Calculated properties

ScBSe₃ (I4̄m2) (+3% biaxial strain in the (001) plane, other dimensions held) was studied in PET-MAD-S 1.6 (machine-learned potential), where its total energy per atom referenced to zero strain equals 23.87 meV/atom and its avg. in-plane stress (+ = tension) equals 5.746 GPa.

A sheet of HfSnS4 was studied in GGA-PBE (remark: without LO-TO splitting), where its highest Γ-point phonon frequency equals 328 1/cm.

Within r2SCAN meta-GGA, Ga₂La (P6/mmm) (remark: doubtful) is found to have a density of states within about 0.2 eV of the Fermi energy of 0.458 states/eV per atom and an avg. Fermi velocity vF of 5.211 10⁵ m/s.

In₃P₂As (C222) was studied in r2SCAN+D3(BJ), where its calculated energy gap equals 0.52 eV.

SnSiO₄ (Cmmm) (-2% biaxial strain in the (001) plane) was studied in GW (G0W0 from PBE), where its calculated Eg^dir equals 4.543 eV.

Within HSE06 hybrid DFT, AlGa₂InAs₄ (Cm) (+1.5% uniaxial strain along [001], other dimensions held) is found to have a calculated energy gap of 1.39 eV.

Within LAK, SnHf₂Sr₃O₉ (P4/mmm) is found to have a hole effective mass mh* harmonically averaged over directions of 1.357 m₀.

Within GGA-PBE, PtSn₂S₅Se (Cm) (+3% biaxial strain in the (100) plane, other dimensions held) is found to have a hole effective mass mh* harmonically averaged over directions of 0.492 m₀.

Within rev-vdW-DF2, TiAl3O6 (R3) is found to have an enthalpy of formation of -3.15 eV per atom.

Within GGA-PBE, beta-gallia (C2/m) (+2% uniaxial strain along [010], other dimensions held) is found to have a total energy per atom referenced to zero strain of 3.816 meV/atom and an axial stress under uniaxial loading (tensile positive) of 5.867 GPa.

Within GGA-PBE, B1 indium mononitride is found to have a cell volume per atom of 13.0 Å³/atom. Measurements on InN (P63mc) find a volume of 15.39 Å³/atom (diffraction).

AuRhCs₄C₄ (P3̄m1) was studied in GGA-PBEsol, where its unit cell dimension a equals 5.617 Å, its c equals 10.44 Å, its crystal density equals 5.119 g cm⁻³ and its ⟨dNN⟩ equals 2.222 Å.